First-principles data

In the lab, Fe3Si (Fm-3m) shows a volume of 11.34 Å³/atom (diffraction). At the SCAN level, Fe3Si in Fm-3m (remark: doubtful) shows an average volume per atom of 10.9 Å^3/atom.

At the DFT (PBE) level, Pt<sub>2</sub>PdNiSi<sub>4</sub> in Pm (at 5 GPa) shows a lattice parameter along the a axis of 5.456 angstrom, a lattice parameter b of 3.513 angstrom, a unit cell dimension c of 5.899 angstrom, a density of 9.806 g/cm3, an average distance from each atom to its closest neighbor of 2.378 angstrom and a shortest Pt nearest-neighbour distance of 2.361 angstrom.